DFT results

Calculations on Nb10FeCo [I4/mmm, No. 139] with r2SCAN yield a density of 8.531 g/cm³, a mean distance to the nearest neighbour of 2.782 Å, a lattice constant a of 4.600 Å, a lattice constant c of 19.20 Å, a mean distance from Fe to its 8 nearest neighbours of 2.736 Å and a mean distance from Co to its 8 nearest neighbours of 2.736 Å.
Calculations on MgRh2In [Fm-3m, No. 225] with HSE06 yield a volume of 15.5 Å³/atom.
With GW (G₀W₀@PBEsol), we obtain for Al5C3N [P63mc, No. 186] (-1.5% biaxial strain in the (10-10) plane) a calculated band gap of 1.46 eV. In experiments on unstrained Al5C3N (alloy, P63/mmc), the band gap is 2.2 eV.
Calculations on TiGe [Pnma, No. 62] with HSE06 yield a density of states within about 0.2 eV of the Fermi level of 0.199 states/eV per atom.
With HSE12s, we obtain for Ca4AsSbO [I4mm, No. 107] (+1.6% biaxial strain in the (100) plane, other dimensions held) a calculated band gap of 1.81 eV.
Calculations on Ga2SiS [I-42d, No. 122] (+2% uniaxial strain along [100], other dimensions held) with r²SCAN+D4 yield an energy relative to the unstrained cell of 2.792 meV/atom and a uniaxial stress, positive in tension of 2.087 GPa.
With r2SCAN, we obtain for MnNi7 [Fm-3m, No. 225] an energy of formation of -0.09 eV/atom.
Calculations on Tl3BiTe4 [I4/mmm] with HSE06 yield a volume of 33.5 Å³/atom.
Calculations on CaRh3Ga2 [P6/mmm, No. 191] with r2SCAN yield a phonon-limited resistivity at 300 K of 19.1 μΩ cm.
Calculations on Li2AcBSe2S2 [Fmm2, No. 42] with PET-OMat-S+D3(BJ) (machine-learned potential) yield a shear modulus (Hill average) of 30.42 GPa, a Young's modulus (Hill average) of 78.53 GPa, a highest zone-centre vibration of the computed cell of 658.0 cm⁻¹, an energy of mixing from Li2AcBS4 and Li2AcBSe4 in the I-42m structure of 0.020 meV/atom, a Poisson's ratio (Hill average) of 0.291 and a longitudinal speed of sound in a polycrystal of 4.492 km/s.
Calculations on Zn2STe [P3m1] with Stillinger-Weber (force field) (remark: without LO-TO splitting) yield a top optical phonon of 439 cm-1.
With PBEsol, we obtain for NiCoS2 [R-3m] (remark: without LO-TO splitting) a top optical phonon of 434 cm-1.
With PBEsol, we obtain for Zn2In2O5 [R3m] an elastic constant C13 of 92.95 GPa, an elastic constant C33 of 211.7 GPa, an elastic constant C44 of 44.53 GPa, a Poisson's ratio (Hill average) of 0.361, a longitudinal speed of sound in a polycrystal of 5.735 km/s and a transverse speed of sound in a polycrystal of 2.678 km/s.
With PET-OMAD-S (machine-learned potential), we obtain for Zr2Si2TeSe [P4mm, No. 99] (-1% biaxial strain in the (110) plane) a volume of 19.2 Å³/atom.
With WC, we obtain for LaAuZn2Sn [I4mm, No. 107] an energy of formation of -0.49 eV/atom.
With r2SCAN, we obtain for ZrIn3 [I4/mmm] (+1.2% biaxial strain in the (001) plane) a lattice constant a of 4.306 Å, a lattice constant c of 9.814 Å, a density of 7.950 g/cm³, a mean distance to the nearest neighbour of 3.045 Å, a shortest distance from In to its first shell of neighbours of 3.045 Å and a longest distance from In to its first shell of neighbours of 3.264 Å. In the lab, unstrained ZrIn3 (I4/mmm) shows a = 4.248, c = 9.785 Å (powder X-ray diffraction).
Calculations on ordered MnAs3.5P0.5 [P1, No. 1] with PBEsol yield an energy of formation of -0.15 eV/atom.
Calculations on Ta4CuIrAl4 [Amm2, No. 38] with PET-OMat-S (machine-learned potential) yield a lowest optical phonon at the zone centre (negative if imaginary) of 78.25 cm⁻¹.
With r2SCAN, we obtain for GaAl2N3 [P-3m1, No. 164] (+1.2% shear strain between [0001] and [1-100]) a mean distance to the nearest neighbour of 2.029 Å, a shortest distance from Al to its first shell of neighbours of 2.018 Å and a longest distance from Al to its first shell of neighbours of 2.043 Å.
Calculations on Hf2N2S [Immm, No. 71] (-1.2% uniaxial strain along [010]) with PET-OMat-S (machine-learned potential) yield a volume of 16.7 Å³/atom.
Calculations on Ta5Pd2 [I4/mmm, No. 139] (+2.4% biaxial strain in the (001) plane, other dimensions held) with EAM (force field) yield a lowest optical phonon at the zone centre (negative if imaginary) of 55.73 cm⁻¹.
With LDA, we obtain for Ge6SiC [P3m1, No. 156] (+0.75% biaxial strain in the (0001) plane) a density of states within about 0.2 eV of the Fermi level of 0.090 states/eV per atom.
Calculations on ordered Hg0.75Zn0.25Te [Pm, No. 6] (-3.6% uniaxial strain along [100]) with GAM yield a lowest optical phonon at the zone centre (negative if imaginary) of 14.65 cm⁻¹.
With OFR2, we obtain for NiAuBi2 [P-3m1, No. 164] (remark: doubtful) a mean Fermi velocity of 6.254 10⁵ m/s.
With r²SCAN+rVV10, we obtain for WMo2STe5 [Cm, No. 8] a hole mass (harmonic mean over directions) of 1.282 m_e and a highest zone-centre vibration of the computed cell of 362.4 cm⁻¹.
Calculations on barium orthogermanate [Pnma, No. 62] with HSE06 yield a volume of 17.0 Å³/atom.
Calculations on Sc3Cu2Zn3 [P-62m, No. 189] with LDA yield a density of states within about 0.2 eV of the Fermi level of 0.897 states/eV per atom.
Calculations on CsCaSbCl6 [P312] with r²SCAN+D3(BJ)-ATM yield an energy of formation of -1.93 eV/atom.
With MACE-MPA-0 (machine-learned potential), we obtain for YLuAgO2 [I4mm] an energy of formation of -2.52 eV/atom.
With MACE-MPA-0 (machine-learned potential), we obtain for TlCdPCl6 [P312, No. 149] a volume of 30.9 Å³/atom.
With AFQMC, we obtain for cadmium telluride a cohesive energy of 2.289 eV/atom. Experiment gives it a cohesive energy of 99 kcal/mol (ZnS type, atomization enthalpy at 298 K, thermochemical cycle).
With SOGGA, we obtain for Ni6Ge2Si [P-6, No. 174] a density of states within about 0.2 eV of the Fermi level of 0.389 states/eV per atom.